HSE06 predicts that Zn2Sn5P8 (P-42m) has a theoretical smallest direct gap of 1.37 eV.
r²SCAN gives Hf3N4 (P2/c) a mean atomic volume of 13.2 Å³/atom. In the lab, Hf3N4 (I-43d) shows a volume of 10.75 Å³/atom (diffraction).
RPBE gives the (110) Sn4Cu4La3 surface (Immm) a RPBE adsorption energy of H of -0.14 eV.
r²SCAN gives Sc3LaO5 (Cmcm) a magnetic moment of 0.00 Bohr magnetons per atom.
r²SCAN gives RhRe (Pbcm) a vF (rms) of 4.35 10⁵ m/s, a plasma energy along the a direction of 4.65 eV, a ħω_p,b of 4.48 eV and a Drude plasma frequency for E ∥ c of 5.18 eV.
r²SCAN predicts that Pd2Y2O5 (P42/m) has a magnetic moment of 0.00 Bohr magnetons per atom.
r2SCAN+rVV10 gives SnGe6Si (I-4) a mean atomic volume of 23.5 Å³/atom.
r²SCAN gives the (01-15) Ga4CuRh2 surface (R-3m) an E_vac − EF of 4.63 eV.